Computed values

compound	symmetry	system	functional	remark	result	measured
BiSbO2Te2	Cmmm	at 3 GPa	r2SCAN meta-GGA	-	DOS within ~0.2 eV of EF 0.310 states/eV per atom	-
HfVS4	P-6m2	-	DFT-LDA	-	DOS within ~0.2 eV of EF 0.413 states/eV per atom; spin polarisation in the vicinity of the Fermi level -49.32 %; max. atomic spin moment ms 0.645 Bohr magnetons	-
ZrNbCN	#123	+3.6% biaxial strain in the (001) plane, other dimensions held	GGA-PBEsol	-	DOS within ~0.2 eV of EF 0.384 states/eV per atom; mean magnitude of the group velocity on the Fermi surface 7.536 10⁵ m/s; strain energy Es 63.91 meV atom⁻¹; average in-plane normal stress (+ tensile, − compressive) 22.67 GPa	-
Ta4C5	#87	-	DFT-LDA	-	DOS within ~0.2 eV of EF 0.381 states/eV per atom	-
SrAg2	#74	+1% biaxial strain in the (001) plane	r2SCAN meta-GGA	-	DOS within ~0.2 eV of EF 0.358 states/eV per atom	-
hcp Ta	P63/mmc	-	TPSS	-	DOS within ~0.2 eV of EF 1.288 states/eV per atom; mean magnitude of the group velocity on the Fermi surface 4.660 10⁵ m/s	-
Y2CuO4	#139	-	DFT-LDA	doubtful	DOS within ~0.2 eV of EF 0.099 states/eV per atom	-
HfTi3C3N	#160	-	LAK	-	DOS within ~0.2 eV of EF 0.155 states/eV per atom	-
TiFeO3	Cmcm	-	GGA-PBEsol	-	DOS within ~0.2 eV of EF 0.415 states/eV per atom; spin polarisation in the vicinity of the Fermi level -99.32 %; max. atomic spin moment ms 3.445 Bohr magnetons; relative energy vs. the R-3 polymorph 131.9 meV atom⁻¹	TiFeO3 (R-3): ordered moment = 4 μB (for Fe, approximate, neutron diffraction)
chromium diboride	#191	on the lattice of MoB2	GGA-PBE	-	DOS within ~0.2 eV of EF 0.687 states/eV per atom; mean magnitude of the group velocity on the Fermi surface 2.675 10⁵ m/s; spin polarisation in the vicinity of the Fermi level 58.18 %; max. atomic spin moment ms 1.884 Bohr magnetons	unstrained CrB2 (hexagonal C32 (AlB2-type), P6/mmm): ordered moment = 0.5 μB (single crystal, for Cr, neutron scattering)
AgCuGa	#160	-	GGA-PBE	doubtful	DOS within ~0.2 eV of EF 0.304 states/eV per atom	-
RbAgF3	#221	+1% uniaxial strain along [111]	GGA-PBEsol	-	DOS within ~0.2 eV of EF 0.274 states/eV per atom; strain energy Es 0.152 meV atom⁻¹; uniaxial tensile stress (negative in compression) 0.432 GPa	-
ordered Ni2Hf0.5Zr0.5Si2	#65	+1% uniaxial strain along [010], other dimensions held	GGA-PBEsol	-	DOS within ~0.2 eV of EF 0.553 states/eV per atom; strain energy Es 1.179 meV atom⁻¹; uniaxial tensile stress (negative in compression) 2.904 GPa	-
WNb3	R-3m	on the lattice of WMo3	WC	-	DOS within ~0.2 eV of EF 0.965 states/eV per atom; mean magnitude of the group velocity on the Fermi surface 6.288 10⁵ m/s	-
VNbC	#156	-	WC	-	DOS within ~0.2 eV of EF 0.575 states/eV per atom; mean magnitude of the group velocity on the Fermi surface 2.370 10⁵ m/s	-
IrNi2Si6	P-3m1	-	GGA-PBE	doubtful	DOS within ~0.2 eV of EF 0.276 states/eV per atom	-